TiReSi (P-62m) was studied in PBEsol, where its phonon-limited resistivity at 300 K equals 52.4 μΩ cm.

magnesium mercury zinc oxide (Mg2HgZn2O5) (R3m) (at 3 GPa) was studied in r2SCAN, where its lowest optical phonon at the zone centre (negative if imaginary) equals 12.82 cm⁻¹.

Within PBEsol, alpha-silver aluminate (+1.6% biaxial strain in the (0001) plane, other dimensions held) is found to have an energy relative to the unstrained cell of 6.045 meV/atom and a mean in-plane stress, positive in tension of 5.741 GPa.

HfSn2SSe5 (P3m1) was studied in mBEEF, where its hole mass (harmonic mean over directions) equals 0.318 m_e.

FrRbLuInI6 (F-43m) was studied in r²SCAN+D4, where its electron effective mass equals 0.36 electron masses.

FeC2N2S2 (P-1) was studied in HSE06, where its largest spin moment on one atom equals 1.816 μB. As measured, FeC2N2S2 (C2/m) has an ordered moment of 4.95 μB (for Fe, 10 K, neutron powder diffraction).

rubidium copper oxide (RbCu3O2) (P-3m1) was studied in LAK (remark: doubtful: it includes the strain energy of another functional's geometry), where its formation energy equals -0.93 eV per atom.

intermetallic LaCu2Au (P4/mmm) was studied in r2SCAN, where its density of states within about 0.2 eV of the Fermi level equals 0.542 states/eV per atom and its mean Fermi velocity equals 5.356 10⁵ m/s.

Within HSE06, calcium osmium oxide (CaOsO4) (I41/a) (remark: doubtful: two programs disagree under PBEsol) is found to have a mean distance from the Os site to its 4 nearest neighbours of 1.786 Å.

intermetallic TiCr2 (Fd-3m) was studied in HSE06, where its volume equals 13.0 Å³ per atom. Experiment gives TiCr2 (P63/mmc) a volume of 14.05 Å³/atom (diffraction).

antifluorite magnesium silicide (+3% biaxial strain in the (110) plane, other dimensions held) was studied in mBEEF, where its energy relative to the unstrained cell equals 17.49 meV/atom and its mean in-plane stress, positive in tension equals 4.200 GPa.

YSc2Au3 (P4/mmm) was studied in PET-OMat-S (machine-learned potential), where its formation energy equals -0.83 eV per atom.

Within optB88-vdW, K2Cd2SSe2 (C2/m) is found to have an electron effective mass of 0.20 electron masses.

Cs2RuZnC6N6 (Fm-3m) was studied in MACE-MPA-0 (machine-learned potential) (remark: without LO-TO splitting), where its highest zone-center phonon equals 2142 cm⁻¹.

SrCu2Se2 (P-3m1) was studied in r2SCAN (remark: without LO-TO splitting), where its highest zone-center phonon equals 187 cm⁻¹.

Sn3GeO8 (Immm) was studied in r2SCAN, where its lowest optical phonon at the zone centre (negative if imaginary) equals 104.4 cm⁻¹, its mean lattice thermal conductivity at 300 K equals 26.21 W/(m K) and its mean lattice thermal conductivity at 300 K with a single isotope of each element equals 27.28 W/(m K).

Hf4GeSi (I422) was studied in PET-MAD-S 1.6 (machine-learned potential), where its elastic constant C44 equals 99.00 GPa, its Poisson's ratio (Hill average) equals 0.212, its longitudinal speed of sound in a polycrystal equals 4.429 km/s, its transverse speed of sound in a polycrystal equals 2.678 km/s and its elastic Debye temperature equals 331.1 K.

Within PBEsol, intermetallic AgCuAl (Cc) (remark: without LO-TO splitting) is found to have a highest zone-center phonon of 310 cm⁻¹.

intermetallic Mg6AgZn (I4/mmm) was studied in LDA (VWN), where its density of states within about 0.2 eV of the Fermi level equals 0.367 states/eV per atom.

Within MACE-MPA-0 (machine-learned potential), AlInSi2O7 (C2) is found to have a volume of 11.0 Å³ per atom.

Within HSE06, intermetallic TiZr3 (Pmm2) (remark: doubtful: it includes the strain energy of another functional's geometry) is found to have a formation energy of 0.07 eV per atom.

LiTlCl2 (Cmcm) (-1.5% biaxial strain in the (010) plane) was studied in PBEsol, where its volume equals 24.4 Å³ per atom.

Within r²SCAN+rVV10, intermetallic Hf2TiMnAl3 (P6mm) (remark: doubtful) is found to have a density of states within about 0.2 eV of the Fermi level of 0.476 states/eV per atom, a spin polarisation near the Fermi level of 40.44 % and a largest spin moment on one atom of 3.385 μB.

BaCa3Ir2Ag2N2 (Fmmm) was studied in MACE-MPA-0 (machine-learned potential), where its transverse speed of sound in a polycrystal equals 2.039 km/s and its elastic Debye temperature equals 243.3 K.

Within r2SCAN, tantalum zirconium titanium nitride (TaZrTi2N4) (Pmm2) is found to have a density of 8.445 g/cm³, a mean distance to the nearest neighbour of 2.159 Å, a lattice constant a of 3.009 Å, a lattice constant b of 5.303 Å, a lattice constant c of 5.225 Å and a mean distance from the Ta site to its 6 nearest neighbours of 2.190 Å.

silver bismuth sulfide (AgBiS) (Pnma) was studied in LAK (remark: doubtful: it includes the strain energy of another functional's geometry), where its formation energy equals -0.17 eV per atom.

intermetallic FeCo2In3Ga (C2/m) was studied in HISS (remark: doubtful), where its energy of mixing from FeCo2In4 and FeCo2Ga4 in the I4/mmm structure equals 27.28 meV/atom.

NaCuGaBO4 (I-4) was studied in HSE06 (remark: doubtful), where its hole mass (harmonic mean over directions) equals 5.204 m_e.

Within PBEsol, Cd5S3Te2 (I-4m2) (-2.25% uniaxial strain along [001]) is found to have a lowest optical phonon at the zone centre (negative if imaginary) of 27.19 cm⁻¹.

Within HSE06+D3, Be2Br3I (Cm) is found to have a calculated band gap of 6.11 eV.

Sr2ZnO2I2 (C2/m) was studied in PBEsol, where its bulk modulus equals 36 GPa.

Within PET-OMat-S (machine-learned potential), hafnium titanium carbide (HfTiC) (Fmmm) (remark: without LO-TO splitting) is found to have a highest zone-center phonon of 516 cm⁻¹.